DFT results

With LDA, we obtain for LaSb3O8 (space group Cm) a calculated direct band gap of 2.062 eV.
Calculations on tetragonal rubidium copper oxide RbCuO (space group I4/mmm) with HSE06+D3(BJ) yield a calculated direct band gap of 2.842 eV.
With B3LYP, we obtain for B20 cobalt monosilicide (space group P213) (biaxially strained by +1.6% in the (111) plane) (remark: doubtful: the step to a band edge, which was taken from another method's bands, may not hold here) a calculated direct band gap of 0.600 eV.
With r2SCAN, we obtain for monoclinic Pb2Se2VO8Cl (space group P21) (at a pressure of 2 GPa) a calculated direct band gap of 1.493 eV.
With HSE06@PBE, we obtain for tetragonal silver thiogallate (+2% biaxial (001) strain at constant perpendicular cell length) a calculated direct band gap of 2.004 eV. Experiment gives unstrained AgGaS2 (I-42d) a band gap of 2.7 eV (300 K, thermal gap).
With PW91, we obtain for cubic rubidium aluminate (space group Fd-3m) a calculated direct band gap of 3.528 eV.
With HSE06@PBE, we obtain for baddeleyite-type TaNO (-1.2% uniaxial strain parallel to [001]) a calculated direct band gap of 3.442 eV. As measured, unstrained TaNO (P21/c) has a smallest direct gap of 2.67 eV (powder, optical).
With GW (G0W0@PBE), we obtain for zincblende aluminum nitride (biaxially strained by +1% in the (111) plane) a calculated direct band gap of 5.318 eV. Experiment gives AlN (F-43m) a smallest direct gap of 5.93 eV (film, spectroscopic ellipsometry).
With GLLB-SC, we obtain for cubic barium strontium zirconium oxide BaSrZr2O6 (space group Fm-3m) a calculated direct band gap of 6.321 eV.
With HSE06@PBE, we obtain for rhombohedral Ba2PCl (space group R-3m) (+4.5% uniaxial strain parallel to [1-100]) a calculated direct band gap of 1.635 eV.
With LDA, we obtain for hexagonal scandium gallium aluminum oxide Sc2GaAlO6 (space group P-6m2) (+1.5% biaxial (10-10) strain at constant perpendicular cell length) a calculated direct band gap of 3.038 eV.
Calculations on orthorhombic ordered Sn0.5Si0.5O2 (space group Cmmm) (biaxially strained by +1.5% in the (001) plane) with GW (G0W0@PBE) yield a calculated direct band gap of 3.347 eV.